[r2SCAN+SOC] monoclinic Au2HgSnTeSe3 in #8 (remark: doubtful: it includes the strain energy of another functional's geometry): enthalpy of formation = -0.15 eV per atom
[GGA-PBEsol] monoclinic K2RbSc3Te6 in #8: enthalpy of formation = -1.24 eV per atom
[HSE06+D3(BJ)] tetragonal Tl4BiSb3 in #139: enthalpy of formation = 0.05 eV per atom
[GGA-PBEsol] triclinic AgPd3AuSn in #1: enthalpy of formation = -0.30 eV per atom
[LDA] HgInBiSe in R3m: enthalpy of formation = -0.09 eV per atom
[GGA-PBEsol] InZnF3 in Pm-3m: enthalpy of formation = -2.00 eV per atom
[vdW-DF-cx] rhombohedral MgGa2 in #155: enthalpy of formation = -0.08 eV per atom [observed: MgGa2 (phase not stated): formation enthalpy = -34.2 kJ/mol (referred to solid Mg and solid Ga)]
[GGA-PBEsol] tetragonal Na2TeO4 in #121: enthalpy of formation = -1.36 eV per atom [observed: Na2TeO4 (phase not stated): formation enthalpy = -1.8814 eV/atom (298 K)]
[r2SCAN-L] tetragonal NaGaSe2 in #122: enthalpy of formation = -0.96 eV per atom
[r²SCAN] tetragonal HfSc5Ru4Ga2 in #139: enthalpy of formation = -0.74 eV per atom
[r2SCAN+rVV10] ZnWS4 in C2/c: enthalpy of formation = -0.54 eV per atom
[GGA-PBEsol] cubic ZrRu3B in #221: enthalpy of formation = -0.45 eV per atom
[GGA-PBEsol] hexagonal HgPbSSe in #186: enthalpy of formation = -0.22 eV per atom
[HSE] Pb2HgSnS4 in Pmm2 (remark: doubtful: it includes the strain energy of another functional's geometry): enthalpy of formation = -0.36 eV per atom
[TPSS] tetragonal NiB in #141: enthalpy of formation = -0.26 eV per atom [observed: NiB (Cmcm): formation enthalpy = -46 kJ/mol, or -0.2384 eV/atom (quoted from thermochemical reference data)]
[HSE] tetragonal Sc4RhPd3 in #123 (remark: doubtful: it includes the strain energy of another functional's geometry): enthalpy of formation = -1.10 eV per atom
[HSE] tetragonal SrAuAl3 in #107 (remark: doubtful: it includes the strain energy of another functional's geometry): enthalpy of formation = -0.51 eV per atom
[PET-OMat-S (machine-learned potential)] tetragonal MnCo2AgN in #123: enthalpy of formation = -0.04 eV per atom
[LDA] orthorhombic CaHg2 in #74 (remark: doubtful: it includes the strain energy of another functional's geometry): enthalpy of formation = -0.61 eV per atom [observed: CaHg2 (phase not stated): formation enthalpy = -169 kJ/mol (298 K, Knudsen effusion mass spectrometry)]
[PET-MAD-S 1.6 (machine-learned potential)] monoclinic ordered Ti0.5Zr0.5Si in #12: enthalpy of formation = -0.49 eV per atom
[r²SCAN] tetragonal AgCuCdSiTe4 in #82: enthalpy of formation = -0.23 eV per atom
[r2SCAN+D3(BJ)] HfSnSe4 in P2/m: enthalpy of formation = -0.94 eV per atom
[RPA@r2SCAN] Mg3Ga2O6 in R3m: enthalpy of formation = -2.55 eV per atom
[GGA-PBEsol] orthorhombic La2Cu3Ge in #25: enthalpy of formation = -0.37 eV per atom